Calculated properties

Formula & Symmetry & System & Theory & Remark & Result & expt. \\
\hline
Ga$_2$Mo$_2$C & P6$_3$/mmc, No. 194 & palladium substituting for molybdenum, 1-in-16 replacement & HISS & - & near-Fermi-level density of states (DOS, window half-width ≈ 0.4 eV) 0.248 states/eV per atom & - \\
LaBa$_8$ & I4/mmm, No. 139 & - & MACE-MPA-0 (machine-learned potential) & - & incompressibility 12 GPa & - \\
MoReSn2S8 & P1 & - & OFR2 & - & near-Fermi-level density of states (DOS, window half-width ≈ 0.4 eV) 0.318 states/eV per atom & - \\
Mo$_4$W$_5$Ta & P4/mmm, No. 123 & (110) face, 4.5 Å thick film & BEEF-vdW & doubtful: it includes the strain energy of another functional's geometry & E$_{surf}$ 3.1 J m⁻² & - \\
W3Mo & I4/mmm & (100) surface, 4.5 Å film & GGA-PBEsol & - & E$_{surf}$ 3.3 J m⁻² & - \\
Zn$_2$ZrMg & Fm$\bar{3}$m, No. 225 & (110) face, 11.5 Å thick film & r²SCAN & - & vacuum work function 4.4 eV & - \\
Li2SrCaMg2Si2N6 & C2 & - & r²SCAN & - & V/N 12 Å^3/atom & - \\
Sn$_3$HfS$_4$Se$_4$ & Cm, No. 8 & nanosheet, N = 2 layers & rVV10 & doubtful & ionization energy 6.4 eV & - \\
AuBaO$_2$ & P6$_3$/mmc, No. 194 & (11$\bar{2}$0) face, 4.2 Å thick film & GGA-PBEsol & - & vacuum work function 4.8 eV & - \\
Sn$_2$Zn$_2$Sr & P2$_1$/m, No. 11 & (100) face, 4.7 Å thick film & r²SCAN & - & E$_{surf}$ 0.6 J m⁻² & - \\
NiCaAsN & P4/nmm, No. 129 & (100) face, 7.3 Å thick film & r²SCAN & - & average nearest-neighbor distance 2.045 Å; slab thickness between the outermost nuclei 5.848 Å; shortest nearest-neighbor distance 1.761 Å & - \\
η-Mn3N2 & I4/mmm & - & HSEsol & not the ground state & near-Fermi-level density of states (DOS, window half-width ≈ 0.2 eV) 0.255 states/eV per atom; spin polarization near the Fermi level -24.77 %; maximum local spin moment 3.671 Bohr magnetons & ordered moment 3.4 μB (for Mn, 11 K, neutron powder diffraction) \\
TaYGe & P4/nmm, No. 129 & - & SevenNet-0 (machine-learned potential) & - & C44 28.63 GPa; VRH Poisson's ratio 0.399; longitudinal sound velocity v$_l$ (polycrystalline) 3.505 km/s; v$_t$ (polycrystal) 1.437 km/s; Debye temperature from elastic constants 174.9 K & - \\
BaSrCdPBi & Cmc2$_1$, No. 36 & (100) face, 9.2 Å thick film & LDA & - & conduction band minimum below the vacuum level 3.3 eV & - \\
MoAl12 & Im-3 & Ti substituting for Al, 4.17% Ti & HSE06 & - & near-Fermi-level density of states (DOS, window half-width ≈ 0.4 eV) 0.306 states/eV per atom & - \\
WZrPdSe$_6$ & - & arsenic substituting for selenium (site 4 of 6) in a sheet, 1-in-18 replacement & HSE06 & - & near-Fermi-level density of states (DOS, window half-width ≈ 0.4 eV) 0.196 states/eV per atom & - \\